Calculated properties

1. Ta-Ru-Ni compound TaRuNi$_{4}$ in No. 216: SevenNet-0 (machine-learned potential) (remark: without LO-TO splitting) highest zone-center phonon 416 cm⁻¹
2. sodium cadmium manganese chloride (Na$_{2}$CdMnCl$_{6}$) in No. 146: PET-OMat-S (machine-learned potential) shear modulus (Hill average) 11.72 GPa, Young's modulus (Hill average) 31.33 GPa, elastic constant C11 48.06 GPa, elastic constant C12 25.47 GPa, elastic constant C13 24.06 GPa, elastic constant C33 45.31 GPa
3. Sc$_{2}$GeTe$_{4}$ in No. 12: LDA (remark: doubtful: it includes the strain energy of another functional's geometry) formation energy -0.9 eV per atom
4. magnesium copper aluminum telluride (Mg$_{2}$CuAlTe$_{4}$) in No. 121: MACE-MPA-0 (machine-learned potential) formation energy -0.6 eV per atom
5. Nb-V compound NbV$_{5}$ in No. 164, uniaxial strain ∥ [0001]: +1%: MACE-MPA-0 (machine-learned potential) energy relative to the unstrained cell 0.300 meV/atom, uniaxial stress, positive in tension 0.708 GPa
6. pentaniobium trisilicide (Nb$_{5}$Si$_{3}$) in No. 140: PET-OMAD-S (machine-learned potential) volume 16 Å³ per atom; vs expt.: volume = 15.91 Å³/atom (diffraction)
7. TeAsI in P21/m: rev-vdW-DF2 bulk modulus 21 GPa
8. indium aluminum phosphide (In$_{3}$Al$_{2}$P$_{5}$) in No. 12: v2-sregTM density of states within about 0.2 eV of the Fermi level 0.417 states/eV per atom
9. C$_{4}$H$_{8}$N$_{2}$O$_{2}$Se in No. 2, -0.5% (010) biaxial strain: r2SCAN+D3(BJ)-ATM (remark: doubtful) hole mass (harmonic mean over directions) 3.536 m_e
10. bismuth titanium fluoride (BiTiF$_{6}$) in No. 148, uniaxial strain ∥ [0001]: -0.75%: r2SCAN mean transverse strain 0.527 %
11. MnB2 in P6/mmm: optB88-vdW magnetic moment 0.0 μB per atom; vs expt.: saturation moment per atom = 0.0833 μB (AlB2 type, bulk magnetic measurements)
12. Gd3Se2F4 in I4/mmm: SevenNet-0 (machine-learned potential) bulk modulus 60 GPa
13. tungsten titanium oxide (WTi$_{3}$O$_{8}$) in No. 71: v2-sregTM magnetic moment 0.1 μB per atom
14. NbRu2Al in P4/mmm, -1.5% biaxial strain in the (100) plane: r2SCAN volume 14 Å³ per atom; vs expt.: unstrained NbRu2Al (Fm-3m): volume = 14.43 Å³/atom (diffraction)
15. iron copper aluminum carbide (Fe$_{2}$CuAlC) in No. 123: PET-OMat-S (machine-learned potential) elastic constant C44 47.81 GPa, Poisson's ratio (Hill average) 0.305, longitudinal speed of sound in a polycrystal 6.810 km/s, transverse speed of sound in a polycrystal 3.608 km/s, elastic Debye temperature 542.5 K
16. H8P2ClF in F-43m: WC computed band gap 4.7 eV
17. Pt-Ni-Cu compound Pt$_{4}$NiCu$_{3}$ in No. 123: HSE06 computed band gap 0.0 eV
18. Mn-Co-Ir compound Mn$_{4}$CoIr$_{3}$ in No. 139: PBEsol density 13.69 g/cm³, mean distance to the nearest neighbour 2.550 Å, lattice constant a 4.178 Å, lattice constant c 11.89 Å, mean distance from the Co site to its 8 nearest neighbours 2.539 Å
19. lithium silver fluoride (Li$_{2}$AgF$_{3}$) in No. 164, pressure: 6 GPa: r2SCAN onset of strong absorption (10 per μm) 4.419 eV, reflectance at 589 nm 7.458 %, refractive index at 589 nm 1.751, extinction coefficient at 589 nm 0.000, refractive index at 193 nm 1.656, extinction coefficient at 193 nm 0.704
20. MgPb$_{4}$SSe$_{4}$ in No. 87: LDA (remark: doubtful: it includes the strain energy of another functional's geometry) formation energy -0.7 eV per atom
21. CeZnIn in P63/mmc, +0.75% biaxial strain in the (11-20) plane: SevenNet-0 (machine-learned potential) volume 24 Å³ per atom
22. Fe-Co compound Fe$_{4}$Co$_{5}$ in No. 139: GAM formation energy -0.1 eV per atom
23. aluminum bismuth selenide (AlBiSe) in No. 62: HSE06 computed band gap 1.1 eV
24. FeGa2Al6 in P-62m: HSE06 lowest optical phonon at the zone centre (negative if imaginary) 86.46 cm⁻¹